Computed values

When orthorhombic YTaN₂O (Pmc2₁) is calculated with r²SCAN+rVV10 (remark: doubtful: it includes the strain energy of another functional's geometry), the heat of formation is -2.30 eV/atom.
We ran SCAN+rVV10 on tetragonal Zr₈Pt (I4/mmm) (remark: doubtful: it includes the strain energy of another functional's geometry) and found that its heat of formation is -0.23 eV/atom.
When a sheet of NbMoS₄ (under an in-plane biaxial strain of +4%) is calculated with DFT-PBEsol, the calculated VBM–CBM gap is 0.00 eV.
We ran DFT-PBEsol on ScMn2 (Fd-3m) and found that its heat of formation is -0.16 eV/atom.
When monoclinic MgGeO₃ (P2₁/m) is calculated with vdW-DF-cx (remark: doubtful: it includes the strain energy of another functional's geometry), the heat of formation is -2.11 eV/atom. In experiments on MgGeO3 (phase not stated), the formation enthalpy is -1208.3 kJ/mol (298 K).
We ran DFT-HSE06 on γ-CsPbI₃ (Pnma) ((001) plane strained biaxially by +0.75%) and found that its calculated VBM–CBM gap is 3.23 eV.
When orthorhombic RbPaF₆ (Cmme) (P = 2.5 GPa) is calculated with PET-MAD-S 1.6+D3(BJ) (machine-learned potential), the V/N is 16.5 A^3/atom. Experimentally, RbPaF6 (Cmme) at ambient pressure has a volume of 17.73 Å³/atom (diffraction).
We ran DFT-r2SCAN on triclinic C₁₄H₁₂N₂Se₄ (P1̄) (remark: doubtful: it includes the strain energy of another functional's geometry) and found that its heat of formation is 0.05 eV/atom.